hexagonal La2O2S (P-3m1): calculated and measured properties

### Electronic dielectric constant
| source | value | notes |
|---|---|---|
| r2SCAN shifted to the HSE06 gap | 4.64 | calculated |
| PBEsol | 5.381 | calculated |
| HSE06 | 4.6 | calculated |
| PBE | 5.234 | calculated |
| r2SCAN with independent particles and G0W0's gap | 4.27 | calculated |
| r2SCAN | 4.87 | calculated |
| measured | 4.67 | - |

### Formation energy
| source | value | notes |
|---|---|---|
| r2SCAN+D3 | -3.497 eV/atom | calculated |
| BLYP | -3.293 eV/atom | calculated |
| revPBE | -3.041 eV/atom | calculated |
| PBE0 | -3.366 eV/atom | calculated |
| vdW-DF2 | -3.483 eV/atom | calculated |
| revTPSS | -3.21 eV/atom | calculated |
| HSE06+D3 | -3.417 eV/atom | calculated |
| LAK | -3.466 eV/atom | calculated |
| LDA | -3.391 eV/atom | calculated |
| PBEsol | -3.218 eV/atom | calculated |
| HSE06 | -3.326 eV/atom | calculated |
| PBE+D3 | -3.237 eV/atom | calculated |
| B3LYP | -3.487 eV/atom | calculated |
| r2SCANh | -3.504 eV/atom | calculated |
| measured | -1724 kJ/mol, or -3.573 eV/atom | formation enthalpy, powder, average of compiled experimental values |

### Thermal expansion at 300 K
| source | value | notes |
|---|---|---|
| PET-OMAD-S (machine-learned potential) | 8.531 10⁻⁶/K | calculated |
| PBEsol | 9.007 10⁻⁶/K | calculated |
| r2SCAN | 9.4 10⁻⁶/K | calculated |
| measured | 6 10⁻⁶/K | hexagonal, single crystal, along c |
| measured | 3 10⁻⁶/K | hexagonal, single crystal, in the basal plane |

### Lattice constant c
| source | value | notes |
|---|---|---|
| MS2 | 6.918 Å | calculated |
| LDA | 6.823 Å | calculated |
| optB86b-vdW | 6.919 Å | calculated |
| LAK | 7.035 Å | calculated |
| optB88-vdW | 6.951 Å | calculated |
| r2SCAN | 6.955 Å | calculated |
| r2SCAN0 | 6.952 Å | calculated |
| PBE | 6.967 Å | calculated |
| revTPSS | 6.941 Å | calculated |
| r2SCAN+D4 | 6.942 Å | calculated |
| RPBE | 7.028 Å | calculated |
| PBEsol | 6.872 Å | calculated |
| HSE06 | 6.926 Å | calculated |
| PBE0 | 6.945 Å | calculated |
| measured | 6.89 Å | hexagonal |

### Volume
| source | value | notes |
|---|---|---|
| HSE06 | 19.68 Å³/atom | calculated |
| PBE0 | 19.69 Å³/atom | calculated |
| MACE-MPA-0 (machine-learned potential) | 19.91 Å³/atom | calculated |
| PET-OMat-S (machine-learned potential) | 19.89 Å³/atom | calculated |
| PBEsol+D3 | 19.1 Å³/atom | calculated |
| SCAN | 19.72 Å³/atom | calculated |
| PBE | 19.96 Å³/atom | calculated |
| MACE-MPA-0+D3(BJ) (machine-learned potential) | 19.42 Å³/atom | calculated |
| LDA | 19.01 Å³/atom | calculated |
| r2SCAN | 19.85 Å³/atom | calculated |
| PET-OMat-S+D3(BJ) (machine-learned potential) | 19.41 Å³/atom | calculated |
| rVV10 | 20.22 Å³/atom | calculated |
| PBEsol | 19.19 Å³/atom | calculated |
| rSCAN | 19.73 Å³/atom | calculated |
| measured | 19.70 Å³/atom | diffraction |

### Lattice constant a
| source | value | notes |
|---|---|---|
| SCAN | 4.047 Å | calculated |
| PBE+D3 | 4.034 Å | calculated |
| LDA | 3.987 Å | calculated |
| vdW-DF2 | 4.141 Å | calculated |
| PBEsol | 4.016 Å | calculated |
| r2SCAN | 4.054 Å | calculated |
| HSE06 | 4.045 Å | calculated |
| rVV10 | 4.084 Å | calculated |
| r2SCAN+rVV10 | 4.045 Å | calculated |
| PBE | 4.064 Å | calculated |
| PBE0 | 4.046 Å | calculated |
| vdW-DF3-opt2 | 4.037 Å | calculated |
| BEEF-vdW | 4.082 Å | calculated |
| revTPSS | 4.051 Å | calculated |
| measured | 4.051 Å | hexagonal |
| measured | 4.052 Å | hexagonal, powder, XRD Rietveld refinement |